Computed values

Within DFT (PBE), Co3Ag3Sn2 (R3m) is found to have an average volume per atom of 16.7 A^3/atom.
Within DFT (PBE), ordered Hf0.25Zr0.75O2 (P-4m2) (+1.5% biaxial strain in the (001) plane) is found to have an electron effective mass of 0.86 m0.
Within DFT (PBEsol), IrCo2Si6 (Immm) is found to have an average volume per atom of 13.4 A^3/atom.
Within RPBE, K2ClBr (P4/mmm) (at 3 GPa) is found to have a hole effective mass (harmonic mean over directions) of 1.465 m0.
anti-CdCl2-type Cs2O (R-3m) (-0.75% biaxial strain in the (0001) plane) was studied in revPBE+D3(BJ), where its lowest optical phonon frequency at Γ (imaginary shown as negative) equals 51.58 1/cm.
Within DFT (r2SCAN), Zn3SeTe2 (P3m1) is found to have a ΔE_f of -0.63 eV atom⁻¹.
Within DFT (LDA), SnSi5Ge6 (Pmm2) (+1.5% uniaxial strain along [010], other dimensions held) is found to have an E_strained − E_unstrained of 2.434 meV per atom and an applied uniaxial stress (σ > 0 for tension) of 2.373 GPa.
ReCu2Cl6 (R-3) was studied in rVV10 (remark: not the ground state), where its magnetic moment equals 0.33 μ_B/atom.
KNa4AgSb2 (R-3m) was studied in DFT (PBEsol), where its average volume per atom equals 29.0 A^3/atom.
Within DFT (LDA), LaCoAsO (P4/nmm) (at 4 GPa) is found to have a magnetic moment of 0.12 μ_B/atom. Experimentally, LaCoAsO (P4/nmm) at ambient pressure has a saturation moment per atom of 0.0975 μB (powder, VSM).
Within DFT (PBEsol), RuO2 (Pa-3) is found to have a density of states N(E) averaged over approximately E_F ± 0.4 eV of 0.541 states/eV per atom, a VRH shear modulus G of 162.2 GPa, a polycrystalline Young's modulus (Hill) of 415.2 GPa, a C11 of 505.2 GPa, a C12 of 218.1 GPa and a C44 of 176.1 GPa. Experimentally, RuO2 (Pa-3) has a C44 of 144 GPa (Brillouin scattering).
Ga4PNSb2 (I-4) was studied in DFT (LDA), where its electron effective mass equals 0.05 m0.
Within DFT (PBE), PbNbO3 (Pm-3m) is found to have an average volume per atom of 13.6 A^3/atom.
Within DFT (LDA), SnGe2O6 (C2) (+2% biaxial strain in the (010) plane, other dimensions held) (remark: doubtful: it relaxed to a cell whose proportions differ from the given one's by over 8%) is found to have an electron effective mass of 0.36 m0.
AgCuIn4 (I422) (+1% uniaxial strain along [001]) was studied in DFT (PBEsol), where its lowest optical phonon frequency at Γ (imaginary shown as negative) equals 63.05 1/cm.
Within DFT (PBE), H2PbFe2As2O10 (C2/m) (-1% biaxial strain in the (100) plane) is found to have a magnetic moment of 0.54 μ_B/atom.
Within DFT (PBEsol), monoclinic NiP2 (+1.6% biaxial strain in the (100) plane, other dimensions held) (remark: without LO-TO splitting) is found to have a highest optical phonon frequency at Γ of 431 1/cm.
hexagonal La2O2S (+0.75% biaxial strain in the (0001) plane) was studied in RPBE, where its lowest optical phonon frequency at Γ (imaginary shown as negative) equals 96.33 1/cm.
FeCr2O4 (Fd-3m) was studied in rSCAN, where its largest atomic spin magnetic moment equals 3.524 μB.
Within RPBE, HgMnS2 (Cm) (-0.8% biaxial strain in the (001) plane) is found to have a magnetic moment of 0.00 μ_B/atom.
Within DFT (PBEsol), ScBN2 (P3m1) (on the lattice of AlBN2) is found to have an electron effective mass of 1.90 m0.
monoclinic CoGe was studied in DFT (PBE), where its density of states N(E) averaged over approximately E_F ± 0.2 eV equals 0.575 states/eV per atom.
Within MEAM (force field), Mn2FeCo (Pmm2) (+2% uniaxial strain along [001]) is found to have an E_strained − E_unstrained of 2.016 meV per atom and an applied uniaxial stress (σ > 0 for tension) of 2.742 GPa.
Ca3CdO4 (Cmmm) (-1% uniaxial strain along [100]) was studied in PET-OMAD-S (machine-learned potential) (remark: without LO-TO splitting), where its highest optical phonon frequency at Γ equals 460 1/cm.